{"compound": "Y₂Rh₅Zn₂", "space_group": "R-3m", "method": "r²SCAN", "density [g/cm³]": 9.00, "energy above competing phases [meV/atom]": 23, "cohesive energy [eV/atom]": 4.91, "states at Fermi level [per eV per atom]": 0.66}
{"compound": "KTbCr₂O₈", "space_group": "P2₁2₁2₁", "method": "r2SCAN, of the electrons alone, at long wavelengths", "refractive index": 1.861, "birefringence": 0.062}
{"compound": "Cd2SiO4", "space_group": "Fddd", "method": "r2SCAN, of the electrons alone, at long wavelengths", "refractive index": 1.917, "birefringence": 0.073, "experiment": "size of the birefringence 0.014 (at 589 nm)"}
{"compound": "PdAsP", "space_group": "Cc", "method": "r²SCAN", "remark": "without LO-TO splitting", "top optical phonon [cm⁻¹]": 394}
{"compound": "Ba₂CoMoO₆", "space_group": "Fm-3m", "method": "r2SCAN+U", "volume [Å³ per atom]": 13.3, "experiment": "volume 13.22 Å³/atom (diffraction)"}
{"compound": "IrAl₂Si", "space_group": "P-3m1", "method": "r²SCAN", "volume [Å³ per atom]": 14.7}
{"compound": "Sc3OsC4", "space_group": "Immm", "method": "r²SCAN", "highest vibration at Γ, without the longitudinal shift [cm⁻¹]": 1100, "lowest optical vibration [cm⁻¹]": 177, "root-mean-square frequency of the vibrations [cm⁻¹]": 480}
{"compound": "MgSnTe₂", "space_group": "P4/mmm", "method": "vdW-DF-cx", "density [g/cm³]": 5.69, "states at Fermi level [per eV per atom]": 0.08}
{"compound": "Hf₂AlB₂", "space_group": "P-6m2", "method": "phonons alone in PBEsol, at 300 K", "mean free path of electrons at 300 K [nm]": 10.7}
{"compound": "BaSb₂Te₅", "space_group": "P4/mmm", "method": "r2SCAN, from the optical spectrum", "plasma energy of the free electrons [eV]": 7.76}
{"compound": "Li₂ZnSb", "space_group": "F-43m", "method": "r2SCAN+rVV10", "width of the hyperbolic range of photon energy [eV]": 0.00, "chroma C*": 18, "lightness L*": 78, "redness a*": 6, "yellowness b*": 17, "least plasma energy over polarisations [eV]": 5.61}
{"compound": "CsPaF₆", "space_group": "R-3", "method": "r²SCAN", "volume [Å³ per atom]": 19.3}
{"compound": "Pt₅PbGe", "space_group": "I4mm", "method": "r²SCAN", "energy of formation [eV per atom]": -0.18}
{"compound": "Lu₃Nb₂C₅", "space_group": "R-3m", "method": "r²SCAN", "shear modulus [GPa]": 147.8, "Young's modulus [GPa]": 356}
{"compound": "HgBr₂ (mercuric bromide)", "space_group": "P-3m1", "method": "r2SCAN+D4", "density [g/cm³]": 6.65, "energy above competing phases [meV/atom]": 28, "experiment": "HgBr2 (Cmc21): density 6.053 g/cm³ (given as specific gravity)"}
{"compound": "Cs2HfI6", "space_group": "P-3m1", "method": "r²SCAN", "volume [Å³ per atom]": 45.7, "experiment": "Cs2HfI6 (Fm-3m): volume 43.46 Å³/atom (diffraction)"}
{"compound": "BaWO4", "space_group": "I41/amd", "method": "r²SCAN", "volume [Å³ per atom]": 19.3}
{"compound": "Sr(N₃)₂ (strontium azide)", "space_group": "Fddd", "system": "compare: mixture", "method": "PBEsol against the same mixture", "energy in PBEsol above the mixture of its competing phases [meV per atom]": 4}
{"compound": "TlSn₂F₇", "space_group": "P312", "method": "r2SCAN+rVV10", "volume [Å³ per atom]": 20.6}
{"compound": "Th₃IrZn₃Ga₂", "space_group": "P-62m", "method": "GGA-PBEsol", "phonon-limited resistivity at 300 K along the best direction [μΩ cm]": 74.73, "ratio of the highest to the lowest resistivity by direction": 1.38, "phonon-limited resistivity at 77 K by Ziman's formula [μΩ cm]": 17.27, "rise of the phonon-limited resistivity with temperature at 300 K [% per K]": 0.34, "Drude lifetime of the electrons at 300 K [fs]": 8.9, "plasma energy in PBEsol [eV]": 2.59}
{"compound": "AgBi2Se3Cl", "space_group": "P21/m", "method": "r2SCAN+rVV10", "energy of formation [eV per atom]": -0.54}
{"compound": "EuRu4P12", "space_group": "Im-3", "method": "PBEsol, at 300 K with vibrations", "volume at 300 K with vibrations by PBEsol [Å³ per atom]": 15.26}
{"compound": "SrB₃C₃", "space_group": "Pm-3n", "method": "PBEsol, Reuss's bound at 300 K", "Reuss bulk modulus at 300 K by PBEsol [GPa]": 225.9}
{"compound": "Re₃BeAlSi₄", "space_group": "Imm2", "method": "HSE", "computed least direct gap [eV]": 0.67, "density [g/cm³]": 10.35}
{"compound": "BaPbSi₂O₆", "space_group": "Fm-3m", "method": "HSE", "volume [Å³ per atom]": 10.4, "experiment": "BaPbSi2O6 (Cmcm): volume 15.51 Å³/atom (296 K, diffraction)"}
{"compound": "Li₂YSbS₄", "space_group": "C2", "method": "r²SCAN", "volume [Å³ per atom]": 20.7}
{"compound": "Zr₅TlSb₂", "space_group": "I4/mcm", "method": "r2SCAN+rVV10", "computed band gap [eV]": 0.00}
{"compound": "TiMo₂B₄", "space_group": "Immm", "method": "PBEsol with the coupling to phonons", "Sommerfeld coefficient γ [mJ/(mol K²)]": 8.24}
{"compound": "Ba₂ThMn₂Sb₄", "space_group": "C2/m", "method": "HSE", "computed least direct gap [eV]": 0.57}
{"compound": "Ge₂SiH", "space_group": "P1", "method": "r2SCAN+rVV10", "mean electron mass [electron masses]": 0.20}
{"compound": "InTaSeS", "space_group": "P3m1", "method": "r²SCAN", "net moment [μB per atom]": 0.00}
{"compound": "half-Heusler TaRuSb", "system": "temperature: 300", "method": "Boltzmann equation in PET-MAD, on a structure that the potential relaxed and DFT didn't", "mean lattice thermal conductivity at 300 K by the Boltzmann equation in a learned potential [W/(m K)]": 12.64, "lattice thermal conductivity in its best direction at 300 K by the Boltzmann equation in a learned potential [W/(m K)]": 12.64, "lattice thermal conductivity in its worst direction at 300 K by the Boltzmann equation in a learned potential [W/(m K)]": 12.64, "ratio of the best direction's lattice thermal conductivity to the worst's at 300 K by the Boltzmann equation in a learned potential": 1.00, "mean lattice thermal conductivity with one isotope of each element at 300 K by the Boltzmann equation in a learned potential [W/(m K)]": 12.77, "mean width of the phonons, as a share of their frequency, at 300 K by the Boltzmann equation in a learned potential [%]": 0.9}